{"compound": "skutterudite RhAs₃", "measured": "volume 18.86 Å³/atom (diffraction)", "method": "HSE06+D3", "mean atomic volume [Å^3/atom]": 18}
{"compound": "rock salt AgBr", "space_group": "Fm3̄m", "measured": "longitudinal speed of sound 3.06 km/s (low temperature, LA phonon velocity near zone centre), Debye temperature 140 K (calorimetric, fit at T near theta/2)", "method": "LAK", "compressional wave velocity vp [km/s]": 3.06, "transverse sound velocity [km/s]": 1.31, "Debye temperature θD [K]": 148}
{"compound": "BaV₆O₁₁ (barium vanadium oxide)", "space_group": "P6₃/mmc", "method": "PBE+D3", "bulk modulus K [GPa]": 185}
{"compound": "scheelite LiLuF₄", "measured": "a = 5.132, c = 10.59 Å (scheelite type)", "method": "revPBE+D3", "lattice parameter along the a axis [angstrom]": 5.171, "cell length c [angstrom]": 10.653}
{"compound": "zircon-type YAsO₄", "method": "r2SCAN0", "formation energy from the elements [eV/atom]": -2.7}
{"compound": "BaMn₂Sb₂ (barium manganese antimonide)", "space_group": "I4/mmm", "measured": "Debye temperature 202 K (tetragonal ThCr2Si2-type, calorimetric, heat capacity)", "method": "BEEF-vdW", "compressional wave velocity vp [km/s]": 3.19, "transverse sound velocity [km/s]": 1.77, "Debye temperature θD [K]": 191}
{"compound": "Re₂O₇ (rhenium oxide)", "space_group": "P2₁2₁2₁", "measured": "volume 14.38 Å³/atom (diffraction)", "method": "PET-OMat (a learned potential that was trained on PBE), at its own relaxed structure and not DFT's", "mean atomic volume [Å^3/atom]": 17}
{"compound": "PdTe2", "space_group": "P-3m1", "measured": "formation enthalpy -75.75 kJ/mol (298.15 K, solution calorimetry)", "method": "B3LYP", "formation energy from the elements [eV/atom]": -0.3}
{"compound": "scheelite-type CaWO₄", "method": "PBE0", "calculated smallest direct band-gap energy Eg,dir [eV]": 6.60}
{"compound": "Tl3AsSe3", "space_group": "R3m", "system": "on the r2SCAN+rVV10 structure", "measured": "band gap 1.3 eV", "method": "r2SCAN0", "calculated smallest direct band-gap energy Eg,dir [eV]": 1.82}
{"compound": "Ruddlesden-Popper Ba₃Zr₂S₇", "space_group": "P4₂/mnm", "method": "DFT-r2SCAN", "cohesive energy [eV/atom]": 5.37}
{"compound": "BaGa₄Se₇ (barium gallium selenide)", "space_group": "Pc", "system": "at the r2SCAN+rVV10 geometry", "measured": "band gap 2.64 eV", "method": "PBE0", "calculated VBM–CBM gap [eV]": 3.2}
{"compound": "beta-SrCN₂", "measured": "a = 3.973, c = 15.028 Å (293 K, diffraction)", "method": "DFT-PBE", "lattice parameter along the a axis [angstrom]": 4.003, "cell length c [angstrom]": 15.158}
{"compound": "hexagonal TiB₂", "measured": "formation enthalpy -72 kcal/mol (298 K)", "method": "DFT-PBEsol", "formation energy from the elements [eV/atom]": -1.1}
{"compound": "Ag₈SiS₆", "space_group": "Pna2₁", "method": "DFT-r2SCAN", "remark": "it relaxed far from the starting structure", "cohesive energy [eV/atom]": 3.32}
{"compound": "orthorhombic As₂O₅", "measured": "formation enthalpy -924.9 kJ/mol, or -1.369 eV/atom (orthorhombic, 298.15 K)", "method": "rev-vdW-DF2", "formation energy from the elements [eV/atom]": -1.2}
{"compound": "AsSeI", "space_group": "P2₁/c", "system": "at the r2SCAN+rVV10 geometry", "method": "an optimally tuned hybrid with spin-orbit coupling", "calculated smallest direct band-gap energy Eg,dir [eV]": 2.33}
{"compound": "orthorhombic perovskite NaMnF₃", "method": "vdW-DF3-opt2", "formation energy from the elements [eV/atom]": -2.6}
{"compound": "zinc blende CuBr", "measured": "a = 5.69 Å (γ, 298 K)", "method": "r2SCAN-L", "lattice parameter along the a axis [angstrom]": 5.674}
{"compound": "NbBr5", "space_group": "P-1", "measured": "NbBr5 (phase not stated): band gap 2.0 eV", "method": "MS2", "calculated VBM–CBM gap [eV]": 1.9}
{"compound": "cubic Laves phase HfZn₂", "method": "DFT-PBE", "net spin moment [μB/atom]": 0.3}
{"compound": "SrMg₃SiN₄", "space_group": "I4₁/a", "measured": "a = 11.495, c = 13.512 Å (293 K, diffraction)", "method": "DFT-r2SCAN", "lattice parameter along the a axis [angstrom]": 11.510, "cell length c [angstrom]": 13.532}
{"compound": "chalcopyrite LiGaTe₂", "method": "B3LYP", "formation energy from the elements [eV/atom]": -0.8}
{"compound": "defect chalcopyrite ZnGa2Se4", "space_group": "I-4", "measured": "band gap 2.2 eV (defect chalcopyrite, 298 K, approximate)", "method": "PBE+D3", "calculated VBM–CBM gap [eV]": 1.5}